{"formula": "K2TiAs2", "sg": "Ibam", "xc": "DFT (PBE)", "cell volume per atom [Å³/atom]": 32.1}
{"formula": "kesterite-type Cu2ZnSnSe4", "case": "+2% biaxial strain in the (100) plane", "experiment": "unstrained Cu2ZnSnSe4 (I-42m): volume = 22.93 Å³/atom (diffraction)", "xc": "DFT (PBEsol)", "cell volume per atom [Å³/atom]": 23.0}